Simulation summary

Crystal; Space group; Case; lab value; Theory; Volume [Å³ per atom]
Na2NbSbO6; R-3; -; -; DFT (PBE); 12.0
Cs2LiYCl6; I4/mmm; -; Cs2LiYCl6 (Fm-3m): volume 28.82 Å³/atom (diffraction); r2SCAN meta-GGA; 28.9
Pt4S3Se3Te2; Pm; -; -; PBE+D3(BJ); 20.6
Sr2CuB2O6; R-3m; under 12 GPa; Sr2CuB2O6 (P21/c) at ambient pressure: volume 12.26 Å³/atom (diffraction); DFT (PBE); 10.6
CdCl2; R-3m; +4.5% biaxial strain in the (0001) plane; unstrained CdCl2 (R-3m): volume 24.94 Å³/atom (diffraction); PBE+D3(BJ); 26.0
CaIn2; P63/mmc; ε_biax = -2.4% in the (0001) plane; -; r2SCAN meta-GGA; 26.1
AlNbO4; Cmmm; +1% uniaxial strain along [001]; -; DFT (PBE); 10.6
PbZnTe2; P-6m2; under 1.5 GPa; -; PBE+D3(BJ); 33.7
In2AlAs3; Pm; +2.4% uniaxial deformation along [100]; -; MACE-MPA-0 (machine-learned potential); 27.6
2H-CuGaO2; P63/mmc; +2% biaxial strain in the (0001) plane; unstrained CuGaO2 (R-3m): volume 11.32 Å³/atom (diffraction); DFT (PBEsol); 11.2
PbSnSeTe; R3m; ε_biax = -3.6% in the (0001) plane; -; DFT (PBEsol); 28.7
NaSb2NbO6; P4mm; under 1 GPa; -; MACE-MPA-0+D3(BJ) (machine-learned potential); 14.4